Calculated properties

rock-salt LaAs [Fm-3m], at 1 GPa; DFT (r2SCAN) (remark: doubtful); average DOS within approximately ±0.2 eV of the Fermi level 0.051 states/eV per atom
L12-ordered Fe3Au; WC; average DOS within approximately ±0.2 eV of the Fermi level 0.995 states/eV per atom; average Fermi velocity 3.449 10⁵ m/s; spin polarization around the Fermi energy -73.21 %; isotropic shear modulus μ (Hill approximation) 54.20 GPa; VRH Young's modulus 148.4 GPa; elastic stiffness coefficient c11 216.5 GPa
B2 MgSc [Pm-3m], -2% uniaxial strain along [110]; DFT (r2SCAN); average DOS within approximately ±0.2 eV of the Fermi level 1.080 states/eV per atom; average Fermi velocity 3.467 10⁵ m/s; strain energy 2.092 meV/atom; uniaxial stress (tension positive) -1.426 GPa
hcp Fe, +1.5% uniaxial strain parallel to [11-20]; DFT (PBE) (remark: doubtful); average DOS within approximately ±0.2 eV of the Fermi level 1.288 states/eV per atom; average Fermi velocity 3.549 10⁵ m/s; strain energy 3.159 meV/atom; uniaxial stress (tension positive) 6.627 GPa
orthorhombic Ag1 Mo1 [Cmmm, orthorhombic], (100)-plane biaxial strain: -1.6%; DFT (PBE); average DOS within approximately ±0.2 eV of the Fermi level 0.704 states/eV per atom; average Fermi velocity 5.615 10⁵ m/s; ⟨σ∥⟩ (tension positive) -0.638 GPa
cubic double perovskite Ba2FeMoO6; vdW-DF-cx; average DOS within approximately ±0.2 eV of the Fermi level 0.209 states/eV per atom; spin polarization around the Fermi energy -100 %; largest single-site spin moment (m_max) 3.697 Bohr magnetons [observed: ordered moment 4.1 μB (for Fe, 10 K, neutron powder diffraction)]
GeBiSbSe4 [R3m], +1.5% biaxial strain in the (0001) plane, other dimensions held; DFT (LDA); average DOS within approximately ±0.2 eV of the Fermi level 0.370 states/eV per atom
gamma′-NbCo3; DFT (PBE); average DOS within approximately ±0.2 eV of the Fermi level 0.963 states/eV per atom; average Fermi velocity 2.638 10⁵ m/s; isotropic shear modulus μ (Hill approximation) 135.4 GPa; VRH Young's modulus 342.6 GPa; elastic stiffness coefficient c11 374.3 GPa; elastic stiffness coefficient c12 177.8 GPa
NbSiC2 [R3m]; DFT (PBE); average DOS within approximately ±0.2 eV of the Fermi level 0.463 states/eV per atom; average Fermi velocity 3.358 10⁵ m/s
monoclinic Hf1 Pt1 Se2 Te2 [Pm, monoclinic]; PBE+D3(BJ); average DOS within approximately ±0.2 eV of the Fermi level 0.246 states/eV per atom
rhombohedral Ag2 Cl3 [R-3c, rhombohedral], at the lattice parameters of Ag2Br3; DFT (PBE); average DOS within approximately ±0.2 eV of the Fermi level 1.252 states/eV per atom
TaWSe4, sheet; DFT (PBEsol); average DOS within approximately ±0.2 eV of the Fermi level 0.551 states/eV per atom
trigonal Co3 Ge1 Ni1 Si1 [P3m1, trigonal]; DFT (LDA); average DOS within approximately ±0.2 eV of the Fermi level 0.935 states/eV per atom; spin polarization around the Fermi energy -4.08 %; largest single-site spin moment (m_max) 0.169 Bohr magnetons
tetragonal O4 Os1 Sr1 Zn1 [I4mm, tetragonal]; DFT (r2SCAN); average DOS within approximately ±0.2 eV of the Fermi level 0.395 states/eV per atom
monoclinic Ge3 Ni3 Pt1 Si1 [Pm, monoclinic]; DFT (LDA); average DOS within approximately ±0.2 eV of the Fermi level 0.286 states/eV per atom
trigonal Mo1 N2 Zr1 [P-3m1, trigonal]; DFT (PBE); average DOS within approximately ±0.2 eV of the Fermi level 0.309 states/eV per atom